Calculated properties

Bi1 La2 Rh2 (#127) by PET-OMAD-S (machine-learned potential) => lowest zone-center optical phonon frequency (negative if imaginary) 31.66 cm-1
niobium nitride (#189), tantalum dopant on a niobium site (3-fold site), 1 of 18 replaced by DFT (PBEsol) => DOS near E_F (about ±0.4 eV) 0.157 states/eV per atom
Bi1 Sb1 Se1 Te2 (#10) by r2SCAN+D3(BJ) => hole effective mass m_h* harmonically averaged over directions 0.134 m_e, E_mix (ref. Sb2SeTe2 and Bi2SeTe2, both R-3m) 2.429 meV per atom
Pd1 S8 Ti4 (#12) by AM05 => DOS near E_F (about ±0.4 eV) 0.384 states/eV per atom
Mn1 Nb2 Ru3 (#123) by r2SCAN meta-GGA => DOS near E_F (about ±0.4 eV) 0.539 states/eV per atom, electron spin polarization in an energy window around E_F 8.14 %, largest on-site spin moment 3.993 μB
Ti6CuGa2 (P-62m), neutral Ga vacancy, 27-atom cell by DFT (PBEsol) => DOS near E_F (about ±0.4 eV) 1.424 states/eV per atom
Ag2 Sb1 Sc1 (#123), neutral antimony vacancy defect, simulation box of 32 atoms by rev-vdW-DF2 => DOS near E_F (about ±0.4 eV) 0.438 states/eV per atom
wolframite-type magnesium tungstate (#13), phosphorus dopant on an oxygen site (next to 1 W), 1 of 16 replaced by r2SCAN+rVV10 => net spin magnetization integrated over the cell 1 μB, largest on-site spin moment 0.367 μB
S2 Se6 Ta1 W3 (#25), bromine dopant on a selenium site (site 1 of 3), 1 of 12 replaced by HSE06 hybrid DFT (remark: doubtful: it includes the strain energy of another functional's geometry) => energy of substitution 0.99 eV
Co3 Fe2 Si3 (#38) by PET-OMat-S (machine-learned potential) (remark: doubtful: the cell and its end members may not have kept one structure) => E_mix (ref. Fe5Si3 and Co5Si3, both Cmmm) 16.91 meV per atom
AlB2P2As (C2), (100) surface, 5.1 Å film by r2SCAN+SOC (remark: doubtful: it includes the strain energy of another functional's geometry) => specific surface energy 1.32 J/m2
RbCO2 (Pbam) by SevenNet-0+D3(BJ) (machine-learned potential) => volume per atom 16.2 Å^3/atom [lab value: volume 16.09 Å³/atom (diffraction)]
C1 N1 Nb2 (#44) by PBEsol+DMFT => maximum dynamically screened moment of a d shell in the paramagnetic state 0.099 μB, instantaneous d-shell moment (maximum over sites) 1.625 μB, quasiparticle mass enhancement factor m*/m_b 1.088
Sc5C (R-3m), (11-20) surface, 9.8 Å film by GAM => computed E_gap 0.00 eV
Cs1 K1 Mg2 Sb2 (#99), neutral antimony vacancy defect (site 2 of 2), 24-atom supercell, referenced to the pure elements by PBEsol+D3(BJ) (remark: doubtful: it includes the strain energy of another functional's geometry) => formation energy 3.54 eV
Ac1 N4 V1 Zn2 (#121), (100) face, 5.3-Å-thick slab by r2SCAN meta-GGA => specific surface energy 1.24 J/m2